DFT results

GeSb2Se4 (R3m), sheet, 1 layer | DFT-LDA (remark: doubtful) | E$_{vac}$ − E$_{CBM}$: 5.7 eV
cubic Cs$_{2}$SiF$_{6}$ (#225) | r2SCAN meta-GGA | volume: 19 Å³ per atom; vs experiment: volume = 19.52 Å³/atom (diffraction)
monoclinic V$_{2}$TaMoC$_{4}$ (#12), (010) slab, 7.5 Å film | r2SCAN meta-GGA | surface energy per unit area: 3.1 J/m^2
CaSi2 (P4332), neutral Si vacancy, 24-atom cell, Si-rich | PBE+D3 (remark: doubtful: it includes the strain energy of another functional's geometry) | E$_{form}$: 0.9 eV
trigonal Te (P3121), (0001) surface, 5.9 Å film | GGA-PBE | surface energy per unit area: 0.2 J/m^2
KHgSb (P-6m2), In substituting for Hg, 1 in 8 | GGA-PBE (remark: doubtful) | density of states N(E) averaged over approximately E$_{F}$ ± 0.4 eV: 0.164 states/eV per atom
rhombohedral MgZn$_{4}$S$_{5}$ (#160), (11-20) slab, 7.8 Å film | LDA+U | ionization potential: 6.6 eV
orthorhombic Mg$_{5}$SSe$_{3}$Te (#44), (100) slab, 8.6 Å film | AM05 (remark: doubtful: it includes the strain energy of another functional's geometry) | surface energy per unit area: 0.5 J/m^2
monoclinic Cr3Se4 (C2/m), (001) surface, 5.7 Å film | GGA-PBE | density of states N(E) averaged over approximately E$_{F}$ ± 0.2 eV: 0.896 states/eV per atom | spin polarization ratio near the Fermi energy: 18.77 % | highest spin moment of any atom: 2.286 μ_B
rhombohedral PbHgTe$_{2}$ (#160), free-standing 2D crystal, 3 layers | PET-OMat-S+D3(BJ) (machine-learned potential) | energy of cleavage: 0.4 J/m^2
Sn2S3Se (Pm) | PBE+D3(BJ) | a: 6.421 Å | b lattice parameter: 3.712 Å | c-axis length: 11.80 Å | theoretical density: 4.873 g/cm3 | mean nearest-neighbour distance: 2.607 Å | conventional unit cell angle β: 90.36 °
tetragonal ZrO$_{2}$ (#137), (100) slab, 3.6 Å film | GGA-PBEsol | ionization potential: 6.2 eV
Ta2NbGe6 (C222) | r2SCAN+rVV10 (remark: doubtful: it includes the strain energy of another functional's geometry) | E$_{form}$: -0.3 eV atom⁻¹
WMoSe4 (P-6m2), neutral Se-on-W antisite, 24-atom cell | vdW-DF-C09 | total spin moment m$_{s}$ of the cell: 0.068 μ_B | highest spin moment of any atom: 0.033 μ_B
tetragonal Fe$_{2}$Co$_{3}$ (#139), (001) slab, 7.1 Å film | PW91 (remark: doubtful: it includes the strain energy of another functional's geometry) | surface energy per unit area: 2.7 J/m^2
rhombohedral InTe (#160), free-standing 2D crystal, 1 layer | r2SCAN+D3(BJ) | calculated smallest direct gap: 2.074 eV; vs experiment: InTe (P63/mmc): band gap = 2.1 eV (film, 1 layer, scanning tunnelling spectroscopy)
HfGeTe4 (Cmc21), (110) surface, 3.8 Å film | PBE0@PBE | calculated bandgap: 2.7 eV; vs experiment: bulk HfGeTe4 (Cmc21): optical gap = 0.6 eV (assuming an indirect gap, at room temperature, from a Tauc plot of absorption)
triclinic YInZn$_{2}$Si$_{2}$N$_{6}$ (#1) | r2SCAN+rVV10 (remark: doubtful: it includes the strain energy of another functional's geometry) | mixing energy relative to YZnSiN$_{3}$ and InZnSiN$_{3}$ in the Cc structure: 3.286 meV/atom
NiAl, (001)-oriented film, about 10 Å thick (on the ordered crystal's own axes) | DFT-LDA | calculated bandgap: 0.0 eV
trigonal MgHg$_{2}$S$_{3}$ (#156), (11-20) slab, 6.2 Å film | r2SCAN meta-GGA | mean nearest-neighbour distance: 2.449 Å | height difference between the highest and lowest nuclei in the film: 4.535 Å | shortest interatomic distance: 2.376 Å
trigonal InGa$_{5}$P$_{6}$ (#156), aluminum dopant on a gallium site (site 3 of 5), 1 in 15 | DFT-LDA (remark: doubtful: it includes the strain energy of another functional's geometry) | substitutional energy: -0.5 eV
SnSb2Te4 (R-3m), sheet, 1 layer | HSEsol | E$_{vac}$ − E$_{CBM}$: 4.3 eV
Pt2Y (Fd-3m), neutral Pt-on-Y antisite, 24-atom cell | DFT-LDA | density of states N(E) averaged over approximately E$_{F}$ ± 0.4 eV: 0.580 states/eV per atom
antifluorite Na$_{2}$Te | PBE0@PBE | calculated bandgap: 3.7 eV
monoclinic In$_{3}$NP$_{2}$ (#6) | MACE-MPA-0 (machine-learned potential) | E$_{form}$: 0.0 eV atom⁻¹
Al7P2As5 (R3m) | r2SCAN meta-GGA | a: 3.972 Å | c-axis length: 68.11 Å
Na2LiNi3O6 (P-1), (001) surface, 18.6 Å film | GGA-PBEsol | work function φ: 3.5 eV
rhombohedral SnGeC$_{2}$ (#160) | GGA-PBE | stiffness matrix element C44: 92.92 GPa
Pd, (110) film, about 8 Å thick, with Pt for the outermost Pd | optB88-vdW | density of states N(E) averaged over approximately E$_{F}$ ± 0.2 eV: 2.333 states/eV per atom
triclinic K$_{4}$Zn$_{3}$CdO$_{6}$ (#1) | GGA-PBEsol | theoretical density: 4.260 g/cm3 | mean nearest-neighbour distance: 2.158 Å | a: 6.001 Å | b lattice parameter: 6.315 Å | c-axis length: 6.383 Å | mean separation ⟨d⟩ between cadmium and its 4 closest neighbors: 2.198 Å
GeSi2N4 (P21/m), (010) surface, 7.4 Å film | GGA-PBEsol | mean nearest-neighbour distance: 1.716 Å | height difference between the highest and lowest nuclei in the film: 6.550 Å | shortest interatomic distance: 1.615 Å
GeSiP2 (Cm) | PET-OMat-S+D3(BJ) (machine-learned potential) | bulk modulus K: 29 GPa